Computed values

Q: What does PET-MAD-S 1.6 (machine-learned potential) give for the sodium gold fluoride NaAuF$_2$ [P2$_1$/m, monoclinic] (remark: doubtful)?
A: The volume is 13.8 Å³ per atom.

Task: estimate the PET-OMat-S+D3(BJ) (machine-learned potential) result for As$_5$B$_2$In$_3$ [Imm2, orthorhombic].
Answer: volume 21.5 Å³ per atom

Q: What does SevenNet-l3i5 (machine-learned potential) give for BBr$_2$MgNaO$_3$Zn [R3, rhombohedral]?
A: The volume is 22.0 Å³ per atom.

Task: estimate the r2SCAN+D3(BJ) result for ScZrCdZn intermetallic [P4mm, tetragonal].
Answer: volume 19.6 Å³ per atom

Task: estimate the PET-OMat-S (machine-learned potential) result for the lanthanum hafnium carbide LaHfC [Pmmn, orthorhombic].
Answer: volume 21.5 Å³ per atom

Q: What does HISS give for NiSn2 [Fm-3m]?
A: The volume is 19.5 Å³ per atom.

Task: estimate the LAK result for SrCaPtCu [F-43m].
Answer: volume 24.7 Å³ per atom

Q: What does r2SCAN+D3(BJ) give for At$_4$Ca$_4$Cl$_3$F [I$\bar{4}$2m, tetragonal]?
A: The volume is 30.0 Å³ per atom.

Q: What does r2SCAN give for Cd2OSe [P3m1] (at 1 GPa)?
A: The volume is 21.6 Å³ per atom.

Q: What does r2SCAN give for the cadmium tin sulfide Cd$_4$SnS$_5$ [Imm2, orthorhombic]?
A: The volume is 26.8 Å³ per atom.

In experiments on CdO (Fm-3m) at ambient pressure, the volume is 12.94 Å³/atom (diffraction).
Q: What does r2SCAN give for CdO [F-43m] (at 6 GPa)?
A: The volume is 15.7 Å³ per atom.

Q: What does LDA give for CsZnSb [P63/mmc]?
A: The volume is 33.5 Å³ per atom.

Q: What does PET-OMAD-S (machine-learned potential) give for the hafnium platinum thallium antimonide Hf$_2$Pt$_2$TlSb [I$\bar{4}$2d, tetragonal]?
A: The volume is 21.1 Å³ per atom.

Task: estimate the PBEsol result for GeSi$_3$ [Cc, monoclinic].
Answer: volume 18.6 Å³ per atom

Task: estimate the PBEsol+U result for the lutetium rhodium platinum boride LuRh$_2$PtB [P4/mmm, tetragonal].
Answer: volume 14.4 Å³ per atom

Q: What does r2SCAN give for HgBiP [R3m] (remark: doubtful: it relaxed to a cell whose proportions differ from the given one's by over 8%)?
A: The volume is 30.4 Å³ per atom.